Calculated properties

Al2Ga5Sb7 [I-4m2] by r2SCAN meta-GGA → lattice constant a 4.351 Å, lattice constant c 42.92 Å
Zn6ScY [P4/mmm], Ag_Zn defect (next to 2 Sc, 2 Y and 10 Zn), substituted fraction x = 1/24 by r2SCAN meta-GGA → lattice constant a 4.554 Å, lattice constant c 6.470 Å, mean distance from the doped site to its 14 nearest neighbours 2.991 Å, change in volume per atom 0.619 %
ReMg7P4N12 [P1], distant pair by HSE06 hybrid DFT → lattice constant a 7.369 Å, lattice constant b 7.373 Å, lattice constant c 9.752 Å, shortest distance between the two Re atoms 4.237 Å
ordered Ga0.875Al0.125P0.5As0.5 [P3m1], Ge_As defect (site 4 of 4), substituted fraction x = 1/12 by r2SCAN meta-GGA → lattice constant a 3.913 Å, lattice constant c 25.94 Å, mean distance from the doped site to its 4 nearest neighbours 2.419 Å, change in volume per atom 0.046 %
PbSe2 [I4/mcm], In_Pb defect, substituted fraction x = 1/8 by r2SCAN meta-GGA → lattice constant a 6.465 Å, lattice constant c 7.761 Å, mean distance from the doped site to its 8 nearest neighbours 3.163 Å, change in volume per atom -0.910 %
lithium azide (LiN3) by HSE06 hybrid DFT → lattice constant a 5.615 Å, lattice constant b 3.342 Å, lattice constant c 4.908 Å, density 1.843 g/cm³, mean distance to the nearest neighbour 1.422 Å, β of the conventional cell 106.8 ° [experimental value: a = 5.627, b = 3.319, c = 4.979 Å (on the paper's own axes), density = 1.83 g/cm³ (298 K)]
CrHfCN [P4/mmm], Si substituting for C, 1 in 8 by GGA-PBEsol → lattice constant a 3.192 Å, lattice constant c 4.294 Å, mean distance from the doped site to its 6 nearest neighbours 2.364 Å, change in volume per atom 3.731 %
ordered Cd0.2Zn0.8Se0.6Te0.4 [Imm2] by GGA-PBEsol → lattice constant a 4.160 Å, lattice constant b 4.180 Å, lattice constant c 29.52 Å, density 5.603 g/cm³, mean distance to the nearest neighbour 2.515 Å, shortest distance between two atoms 2.472 Å
ordered GaP0.25As0.25Sb0.5 [Cm], Se_P defect (site 1 of 2), substituted fraction x = 1/4 by r2SCAN meta-GGA → lattice constant a 13.71 Å, lattice constant b 4.205 Å, lattice constant c 14.32 Å, mean distance from the doped site to its 4 nearest neighbours 2.582 Å, change in volume per atom 1.851 %
Hg3As2Cl2 [P-1], Ge_As defect, substituted fraction x = 1/10 by r2SCAN+D3(BJ) → lattice constant a 4.281 Å, lattice constant b 5.918 Å, lattice constant c 8.269 Å, mean distance from the doped site to its 3 nearest neighbours 2.538 Å, change in volume per atom -1.430 %
Mg2GeO4 [Pbam] by HSE06 hybrid DFT → lattice constant a 5.061 Å, lattice constant b 9.232 Å, lattice constant c 2.898 Å
GaPt4Si [P4/mmm] by r2SCAN meta-GGA → lattice constant a 4.053 Å, lattice constant c 5.782 Å
Ta9Co2S6 [P-62m], Ni substituting for Co, 1 in 4 by r2SCAN meta-GGA → lattice constant a 10.20 Å, lattice constant c 3.351 Å, mean distance from the doped site to its 6 nearest neighbours 2.499 Å, change in volume per atom -0.082 %
La3Te4 [I-43d], I_Te defect, substituted fraction x = 1/16 by r2SCAN meta-GGA → lattice constant a 9.744 Å, mean distance from the doped site to its 9 nearest neighbours 3.604 Å, change in volume per atom 0.816 %
ordered Ta0.75Nb0.25Co3 [Cmmm] by GGA-PBEsol → lattice constant a 7.183 Å, lattice constant b 10.15 Å, lattice constant c 5.072 Å
AlIn2As2Sb [Cm] by r2SCAN meta-GGA → lattice constant a 14.32 Å, lattice constant b 4.311 Å, lattice constant c 6.104 Å
kesterite-type SnZnCu2Se4, W_Cu defect (site 1 of 2), substituted fraction x = 1/8 by r2SCAN meta-GGA → lattice constant a 5.743 Å, lattice constant c 11.51 Å, mean distance from the doped site to its 4 nearest neighbours 2.409 Å, change in volume per atom 2.646 %
Mg3K2SiP4 [C2] by r2SCAN meta-GGA → lattice constant a 5.907 Å, lattice constant b 13.88 Å, lattice constant c 5.919 Å
Pt5ZrSb [P4/mmm], Ta_Zr defect, substituted fraction x = 1/4 by r2SCAN meta-GGA → lattice constant a 4.007 Å, lattice constant c 7.691 Å, mean distance from the doped site to its 12 nearest neighbours 2.797 Å, change in volume per atom -0.444 %
defect chalcopyrite CdAl2S4 [I-4] by r2SCAN meta-GGA → lattice constant a 5.597 Å, lattice constant c 10.15 Å [experimental value: a = 5.564, c = 10.32 Å (thiogallate)]
Bi2PdLa [P4/nmm] by r2SCAN meta-GGA → lattice constant a 4.698 Å, lattice constant c 10.01 Å, density 9.968 g/cm³, mean distance to the nearest neighbour 3.061 Å, shortest distance between two atoms 2.794 Å
OsSi [Pm-3m] by r2SCAN meta-GGA → lattice constant a 2.936 Å [experimental value: a = 2.96 Å (B2)]
Bi2S3O12 [C2/c], Br_O defect (site 1 of 6), substituted fraction x = 1/24 by GGA-PBEsol → lattice constant a 17.66 Å, lattice constant b 6.816 Å, lattice constant c 8.328 Å, mean distance from the doped site to its nearest neighbour 2.674 Å, change in volume per atom 2.578 %
Ni2PtCoSi2 [P4mm] by r2SCAN meta-GGA → lattice constant a 3.457 Å, lattice constant c 5.965 Å, density 9.960 g/cm³, mean distance to the nearest neighbour 2.276 Å, mean distance from Si to its 9 nearest neighbours 2.400 Å